Calculated properties

Calculations on rhombohedral CaYB2Se6 (R-3, #148) with SevenNet-0 (machine-learned potential) yield a bulk modulus of 36 GPa.
Calculations on monoclinic Sr2Mg2ZnHg3Si4 (Cm, #8) (in the Sr2Mg2ZnCu3Si4 lattice) with PET-OMat-S (machine-learned potential) yield a bulk modulus of 105 GPa.
Calculations on tetragonal TaSi3C2Ge2 (P-4m2, #115) with DFT (PBEsol) yield a V/N of 14.4 Å3/atom.
With DFT (r2SCAN), we obtain for tetragonal Ca2Sr2SiGe (P-4m2, #115) a V/N of 34.0 Å3/atom.
With DFT (LDA), we obtain for trigonal Sb2SSe2 (P-3m1, #164) a V/N of 25.6 Å3/atom.
Calculations on MgHg2Zn3Te6 (Pmm2) (at 2 GPa) with hybrid DFT (HSE06) yield a computed energy gap of 1.47 eV.
With hybrid DFT (HSE06), we obtain for TiTa2C (Cmmm) (remark: doubtful: it includes the strain energy of another functional's geometry) a ΔE_f of -0.44 eV per atom.
With PET-MAD-S 1.6 (machine-learned potential), we obtain for tetragonal TaW4Cr4 (I4/mmm, #139) (at 9 GPa) a V/N of 13.7 Å3/atom.
With PET-MAD-S 1.6 (machine-learned potential), we obtain for monoclinic In3Bi6SbAs2 (C2/m, #12) a V/N of 29.8 Å3/atom.
With MACE-MPA-0 (machine-learned potential), we obtain for trigonal In5AlSb3As3 (P3m1, #156) a VRH shear modulus G of 19.18 GPa, a VRH Young's modulus of 50.56 GPa, a C11 of 77.71 GPa, a C12 of 33.25 GPa, a C13 of 28.12 GPa and a C33 of 83.48 GPa.
Calculations on tetragonal Ag6GeSO8 (I4_1/amd, #141) (ε_biax = +0.5% in the (001) plane) with PBEsol+D3 yield a computed energy gap of 0.00 eV.
Calculations on LiYbSe2 (R-3m) with HSEsol yield a lowest optical phonon frequency at Γ (imaginary shown as negative) of 126.4 cm-1.
With DFT (r2SCAN), we obtain for rhombohedral LaRu2FeO6 (R3, #146) (ε_biax = -1.2% in the (0001) plane) a DOS within ~0.2 eV of E_F of 0.400 states/eV per atom, a spin polarization near E_F of -99.27 %, a highest spin moment of any atom of 3.926 Bohr magnetons, a strain energy per atom of 2.445 meV atom⁻¹ and an average in-plane stress (tensile positive) of -2.728 GPa.
With DFT (r2SCAN), we obtain for monoclinic Ag2CuAu9 (C2/m, #12) (biaxially strained by +1.5% in the (100) plane, cell otherwise fixed) a DOS within ~0.4 eV of E_F of 0.261 states/eV per atom, a strain energy per atom of 6.918 meV atom⁻¹ and an average in-plane stress (tensile positive) of 4.105 GPa.
Calculations on rhombohedral PbRhF6 (R-3m, #166) with DFT (r2SCAN) yield a V/N of 13.3 Å3/atom.
Calculations on monoclinic C30H18 (P2_1/c, #14) (at 6 GPa) with r²SCAN+rVV10 (remark: doubtful) yield a harmonic mean of the directional hole effective masses of 0.757 mₑ.
Calculations on Al6TeSe2S3 (P3m1) with MACE-MPA-0+D3(BJ) (machine-learned potential) yield a ΔE_f of -0.67 eV per atom.
With SCAN+rVV10, we obtain for Zr4NiGa (P4/mcc) (at 3 GPa) a DOS within ~0.4 eV of E_F of 1.155 states/eV per atom.
With DFT (PBEsol), we obtain for Pt2Cu3Al5 (P4/mmm) (+3.6% uniaxial strain along [110], other dimensions held) a DOS within ~0.2 eV of E_F of 0.286 states/eV per atom, a strain energy per atom of 9.124 meV atom⁻¹ and a σ (uniaxial, tension positive) of 6.073 GPa.
Calculations on monoclinic Sr2GeO2Se2 (C2/m, #12) with DFT (PBEsol) yield a harmonic mean of the directional hole effective masses of 0.782 mₑ.
Calculations on orthorhombic SrTaNO2 (Ima2, #46) with SCAN+rVV10 (remark: doubtful: it includes the strain energy of another functional's geometry) yield a ΔE_f of -2.74 eV per atom.
With MACE-MPA-0 (machine-learned potential), we obtain for orthorhombic Mg5TeSe4 (Immm, #71) a V/N of 22.0 Å3/atom.
With DFT (PBEsol), we obtain for trigonal KNiO6I (P312, #149) (+2.4% axial strain in the [0001] direction) (remark: doubtful: two programs disagree under PBEsol) a reflectivity at 589 nm of 23.31 %, an Im(ñ) at 589 nm of 0.863 and an index of refraction at 193 nm of 1.266.
Calculations on monoclinic ZnIn2SnN4 (Pm, #6) with SOGGA11 yield a V/N of 14.6 Å3/atom.
With PET-MAD-S 1.6 (machine-learned potential), we obtain for KCN5O2 (Cc) (-0.5% biaxial strain in the (001) plane) a strain energy per atom of 0.016 meV atom⁻¹ and an average in-plane stress (tensile positive) of -0.072 GPa.
With rev-vdW-DF2, we obtain for monoclinic W4Se5O3 (Cm, #8) a ΔE_f of -1.03 eV per atom.
When unstrained InTaO4 (P2/c) is measured, the volume is 11.98 Å³/atom (diffraction). Calculations on wolframite InTaO4 (P2/c) (-2% uniaxial strain along [100]) with PET-OMat-S (machine-learned potential) yield a V/N of 12.5 Å3/atom.
With DFT (PBEsol), we obtain for tetragonal TiV2Cu (P4mm, #99) a DOS within ~0.2 eV of E_F of 1.114 states/eV per atom and a mean magnitude of the group velocity on the Fermi surface of 2.543 10⁵ m/s.
Calculations on monoclinic AgRhSi2 (P2_1/m, #11) with DFT (PBEsol) yield a V/N of 15.2 Å3/atom.
With DFT (r2SCAN), we obtain for orthorhombic Ti4Mn3Ru (Pmmm, #47) (remark: doubtful) a magnetic moment per atom of 0.34 μB per atom.
With rigid-ion Morse (force field), we obtain for monoclinic Mg2SiGeO6 (C2/m, #12) a V/N of 9.1 Å3/atom.
Calculations on tetragonal HfNi6Sb (P4/mmm, #123) with DFT (PBEsol) yield a ΔE_f of -0.37 eV per atom.